DFT results

We ran DFT-r2SCAN on BiSbO₄ (bismuth antimonate) (space group P1̄) and found that its volume is 13 Å³ per atom. In experiments on BiSbO4 (C2/c), the volume is 12.86 Å³/atom (293 K, diffraction).
When Cd₃BeO₄ (space group Pmn2₁) is calculated with DFT-r2SCAN, the volume is 13 Å³ per atom.
We ran DFT-r2SCAN on Ce4CuO9 (space group Fmmm) and found that its volume is 13 Å³ per atom.
We ran r²SCAN+rVV10 on GdO₂ (space group C2/m) and found that its volume is 13 Å³ per atom.
When Hf16Al31 (space group Amm2) (no spin) is calculated with DFT-r2SCAN, the volume is 17 Å³ per atom.
We ran DFT-r2SCAN on FeAlSi (space group Fdd2) and found that its volume is 12 Å³ per atom.
We ran HSE06+D3 on AlOBr (space group Pca21) and found that its volume is 20 Å³ per atom.
When ThBi₃N (space group P2₁/m) is calculated with r²SCAN+rVV10, the volume is 29 Å³ per atom.
We ran DFT-r2SCAN on BaBiO₃ (barium bismuthate) (space group Pnnm) and found that its volume is 17 Å³ per atom. Experiment gives BaBiO3 (C2/m) a volume of 16.51 Å³/atom (diffraction).
We ran DFT-r2SCAN on PbPa₂O₆ (space group Immm) and found that its volume is 14 Å³ per atom.
We ran DFT-r2SCAN on CdMnSn₂O₇ (space group Cmcm) and found that its volume is 11 Å³ per atom.
We ran DFT-r2SCAN on ScAlB2O6 (space group C2/c) and found that its volume is 8 Å³ per atom.
When Sr₂₉La₂O₃₂ (space group I4/mmm) is calculated with DFT-HSE06, the volume is 17 Å³ per atom.
When La₄Cu₂Te₃ (space group Cmc2₁) is calculated with DFT-r2SCAN, the volume is 30 Å³ per atom.
When AgAu₂In₃O₆ (space group C2/m) is calculated with r²SCAN+rVV10, the volume is 15 Å³ per atom.
We ran DFT-r2SCAN on Na2USiO6 (space group P21/m) and found that its volume is 14 Å³ per atom. Experimentally, Na2USiO6 (I41/acd) has a volume of 13.52 Å³/atom (diffraction).